* DyMgSn (space group I4/mmm): isotropic Eliashberg theory in r2SCAN superconducting temperature by isotropic Eliashberg theory 0.0 K
* KBaHgSbO₆ (space group I4̄m2, #119): r2SCAN+rVV10 net magnetic moment 0.00 μB/atom
* CaZnTaN₃ (space group Cc, #9), (100)-oriented surface: DFT (r2SCAN) surface energy 0.96 J/m2
* BaCd2Sb2 (space group P-3m1): Boltzmann equation in r2SCAN share of the lattice thermal conductivity that is tunnelling between modes at 300 K by the Boltzmann equation in r2SCAN 3.02 %, ratio of the best direction's lattice thermal conductivity to the worst's at 300 K by the Boltzmann equation in r2SCAN 1.74, lattice thermal conductivity in its worst direction at 300 K by the Boltzmann equation in r2SCAN 1.70 W/(m K), mean width of the phonons, as a share of their frequency, at 300 K by the Boltzmann equation in r2SCAN 2.89 %, mean lattice thermal conductivity in r2SCAN at 300 K 2.54 W/(m K)
* Co₄Pt (space group I4/m, #87), (121)-oriented surface: DFT (r2SCAN) surface energy 2.00 J/m2
* Sc₂Fe₃Ga₄ (space group Fmmm, #69): DFT (r2SCAN) density 6.45 g/cm³, energy above competing phases 60 meV/atom, cohesive energy 4.08 eV/atom, states at Fermi level 0.52 per eV per atom
* Fe3RhO6 (space group R3): r2SCAN+U shear modulus 84 GPa, Young's modulus 224 GPa
* Rb₃As₉P₂ (space group Pbcn, #60): r2SCAN+rVV10 volume 31.9 Å³/atom
* ScMg3B8 (space group P6/mmm): DFT (r2SCAN) phonon-limited resistivity at 300 K along the best direction in r2SCAN 7.66 μΩ cm
* La₄Ti₃O₁₂ (space group R3̄, #148), (0001)-oriented surface: DFT (r2SCAN) ionization energy 5.50 eV
* (BF₃)(SOF₂)(CF₄)₂ (space group P1, #1), (112)-oriented surface: r2SCAN+D4 surface energy 0.06 J/m2
* Li₅AgIn₄Al₂Te₁₂ (space group C2, #5), (130)-oriented surface: DFT (r2SCAN) surface energy 0.35 J/m2
* PbGeTeSe (space group Cm, #8): r2SCAN+rVV10 formation energy -0.34 eV/atom
* Ti₄GeB₂N₂ (space group P6̄m2, #187): DFT (r2SCAN) calculated band gap 0.00 eV
* Ta5W4B2 (space group Cmmm), (010) surface: DFT (r2SCAN) surface energy 3.46 J/m2
* K3TaNb2B6O18 (space group Pmn21): DFT (r2SCAN) calculated band gap 3.94 eV
* Sn2GeAs2 (space group R-3m): DFT (r2SCAN) root-mean-square Fermi velocity 9.45 10⁵ m/s, plasma frequency along a 4.85 eV, plasma frequency along b 4.85 eV, plasma frequency along c 5.86 eV
* Au₂CdP₈ (space group P2₁/c, #14): DFT (r2SCAN) volume 19.7 Å³/atom
* Y₂SnS₄ (space group R3̄m, #166): DFT (r2SCAN) formation energy -1.74 eV/atom
* Na₂YS₂ (space group P3̄m1, #164): DFT (r2SCAN) calculated band gap 0.00 eV
* CdI2-type GeS₂: r2SCAN+rVV10 formation energy -0.29 eV/atom; vs measured: GeS2 (P21/c): formation enthalpy = -125 kJ/mol (at 298 K, by fluorine bomb calorimetry)
* NaCl-type FeN: hybrid DFT (HSE06) highest vibration at Γ, without the longitudinal shift, in HSE06 216 cm⁻¹, scattering efficiency of the strongest Raman line above 50 cm⁻¹ in HSE06 0.0 10⁻⁹ per cm and steradian, scattering efficiency of all the Raman lines above 50 cm⁻¹, longitudinal ones aside, in HSE06 0.0 10⁻⁹ per cm and steradian
* TiC₂ (space group C2/c, #15): DFT (r2SCAN) volume 10.0 Å³/atom
* BaHg₂As₂ (space group I4₁/amd, #141): DFT (r2SCAN) density 6.98 g/cm³, energy above competing phases -15 meV/atom, cohesive energy 2.35 eV/atom